DFT results

rev-vdW-DF2 gives PbSb2Te4 in R-3m a volume of 33.2 Å^3/atom. rev-vdW-DF2 gives In2AlGaP2As2 in #42 a volume of 24.9 Å^3/atom. DFT (PBE) predicts that Sn2S3Te in #44 has a volume of 27.0 Å^3/atom. DFT (PBEsol) predicts that GaBAsSb in #160 has a volume of 20.4 Å^3/atom. SevenNet-l3i5 (machine-learned potential) predicts that Th2S3-type titanium(III) oxide in #62 has a volume of 9.2 Å^3/atom. Experiment gives Ti2O3 (R-3c) a volume of 10.44 Å³/atom (diffraction). r²SCAN+D3(BJ) gives InGaS2 in R3m a volume of 23.8 Å^3/atom. DFT (PBE) predicts that β-silicon nitride in #176 has a volume of 10.7 Å^3/atom. Measurements on it find a volume of 10.39 Å³/atom (150 K, diffraction). PET-MAD-S 1.6 (machine-learned potential) gives CsCl-type cesium auride a volume of 38.5 Å^3/atom. Measurements on it find a volume of 38.60 Å³/atom (293 K, diffraction). optB88-vdW gives HfPt2Se2S3Te in #8 a volume of 23.2 Å^3/atom. MACE-MPA-0 (machine-learned potential) predicts that the lithium copper chloride Li3Cu2Cl5 in #12 has a volume of 21.0 Å^3/atom. SevenNet-0 (machine-learned potential) gives Hf2Nb3CN4 in #71 a volume of 11.5 Å^3/atom. PET-OMAD-S (machine-learned potential) predicts that the mercury zinc selenide HgZnSe2 in #156 has a volume of 25.4 Å^3/atom. MACE-MPA-0 (machine-learned potential) gives CsRbAl2As2O7 in #44 a volume of 19.0 Å^3/atom. MACE-MPA-0 (machine-learned potential) predicts that HfZrCN in Pmn21 has a volume of 12.3 Å^3/atom. DFT (PBEsol) predicts that SnSiO4 in P-421m has a volume of 9.9 Å^3/atom. DFT (LDA) gives the cadmium mercury zinc sulfide CdHg2Zn5S8 in #6 a volume of 20.7 Å^3/atom. DFT (PBE) gives Y4O4Br3Cl in #107 a volume of 22.4 Å^3/atom. MACE-MPA-0 (machine-learned potential) predicts that beta-quartz germanium dioxide in #180 has a volume of 16.8 Å^3/atom. Measurements on GeO2 (P42/mnm) find a volume of 9.21 Å³/atom (diffraction). DFT (PBEsol) predicts that platinum disulfide in #58 has a volume of 17.5 Å^3/atom. In experiments on PtS2 (P-3m1), the volume is 18.26 Å³/atom (diffraction). Tersoff (force field) predicts that ZnO in F-43m has a volume of 11.8 Å^3/atom. In the lab, ZnO (P63mc) shows a volume of 11.90 Å³/atom (293 K, diffraction). DFT (PBE) gives AlSb in I-4m2 a volume of 23.4 Å^3/atom. Experiment gives AlSb (F-43m) a volume of 28.86 Å³/atom (diffraction). DFT (PBEsol) predicts that Ir3Te5Se in #8 has a volume of 22.6 Å^3/atom. DFT (PBEsol) gives intermetallic PdCuSn2 in #146 a volume of 19.1 Å^3/atom. DFT (PBE) gives the tin germanide SnGe3 in #156 a volume of 27.0 Å^3/atom.